At the PBEsol level, NiH (Fm-3m) shows a ρph(300 K) along the most conductive axis of 4.18 μΩ·cm, a ratio of the resistivity along the least conductive direction to that along the most conductive of 1.00 and a line resistivity at 8 nm linewidth and 300 K (square cross-section) of 14.5 μΩ·cm.
According to r2SCAN, LiCu2P2 (#139) has an average volume per atom of 14.1 Å3/atom. Measurements on it find a volume of 14.43 Å³/atom (diffraction).
According to r²SCAN+rVV10, SnBrCl (#62) has an average volume per atom of 27.4 Å3/atom.
At the r2SCAN level, cubic SnO2 (#205) shows an E_form of -1.77 eV atom⁻¹. In experiments on SnO2 (rutile, P42/mnm), the formation enthalpy is -138.8 kcal/mol.
According to r2SCAN, Sc6IrTe2 (#189) has a charge-current spin polarization Pj (majority spin positive) of 25 %, a lowest plasma frequency ωp along any direction of 1.35 eV, a ħω_p (largest principal component) of 2.51 eV, a ρλ product of 29.4 10⁻¹⁶ Ω m², a ρλ along the best axis of 16.2 10⁻¹⁶ Ω m² and a resistivity times electron mean free path along the axis where the product is largest of 50.0 10⁻¹⁶ Ω m².
At the Boltzmann equation in PET-MAD (on a structure that the potential relaxed and DFT didn't) level, Li4BN5 (P4/mmm) (temperature: 300) shows a mean free path above which phonons carry half of the heat at 300 K (Boltzmann transport, machine-learned potential) of 12.1 nm.
According to r²SCAN with independent particles and HSE06's gap, rhombohedral NaAsF6 (R-3) (gap: HSE06, wavelength: 589, thickness: 500) has an ε∞ (IPA) of 1.87.
According to r²SCAN+rVV10, MgAlGe (#129) has an average volume per atom of 18.5 Å3/atom.
According to HSE06, NaSrBO3 (Pnma) has an ε∞ of 2.71, a min ω_opt(Γ) of 65 cm-1 and a highest phonon frequency at Γ with the non-analytical term correction of 1383 cm-1.
According to r2SCAN, Sr2Mg17 (#166) has a magnetic moment per atom of 0.00 μ_B/atom.
At the PBEsol level, MoO3 (#157) shows a calculated density of 3.93 g cm⁻³. As measured, MoO3 (Pnma) has a density of 4.7 g/cm³ (given as relative density).
According to r²SCAN, from the optical spectrum, Mg2AlSi3 (#123) has a ħω_p (Drude) of 10.03 eV.
According to r²SCAN+rVV10, ZnAl2SiP4 (P-42m) has a min ω_opt(Γ) of 118 cm-1 and a highest phonon frequency at Γ with the non-analytical term correction of 508 cm-1.
According to r2SCAN, BaNdO(BO3) (P-6m2) (remark: 4f levels left out) has a computed energy band gap of 3.72 eV.
According to r2SCAN, Li3Pd4Cu3 (P-6m2) has an average volume per atom of 13.2 Å3/atom.
According to r²SCAN+rVV10, Ba3Hf3Ge2S11 (P-1) has an average volume per atom of 24.4 Å3/atom.
At the r²SCAN+rVV10 level, VO2(ClO2) (#1) shows an ε(0) of 15.0.
At the r²SCAN, quasi-harmonic to first order level, NiSi2P3 (Imm2) shows a Grüneisen γ (300 K, r²SCAN) of 0.73, a r2SCAN thermal pressure coefficient at 300 K of 1.44 MPa/K, a r2SCAN lattice thermal expansion coefficient (1/a)(da/dT) at 300 K of 5.4 ×10⁻⁶ K⁻¹, a r2SCAN lattice thermal expansion coefficient (1/b)(db/dT) at 300 K of 3.1 ×10⁻⁶ K⁻¹ and a c-axis CTE at 300 K (r2SCAN) of 4.2 ×10⁻⁶ K⁻¹.
At the r2SCAN level, NaLi2BrCl2 (#36) shows a calculated density of 2.16 g cm⁻³, a ΔE vs. competing phases of 31 meV/atom and a cohesive energy (E_coh) of 3.31 eV atom⁻¹.
According to r2SCAN, Ca2PbMoO6 (#146) has a calculated density of 5.70 g cm⁻³, a ΔE vs. competing phases of 50 meV/atom and a cohesive energy (E_coh) of 5.46 eV atom⁻¹.
According to r2SCAN, NaYCu2O4 (#123) has an average volume per atom of 11.5 Å3/atom.
According to r²SCAN, initial state alone, BaPt2Bi2 (P4/nmm) (element: Pt) has a mean initial-state EB(Pt 4f7/2) of 70.58 eV and a site-to-site spread (max − min) of Pt 4f7/2 binding energies in the initial-state approximation of 0.36 eV.
At the r2SCAN level, SrZnO2 (Pnma) shows a hole effective mass in the heaviest direction of 43.424 m₀ and a separation ΔE between the top valence band and the next lower band at the hole band edge of 0.01 eV.
According to r²SCAN+rVV10, Mg2OsH6 (#148) has an E_form of -0.41 eV atom⁻¹.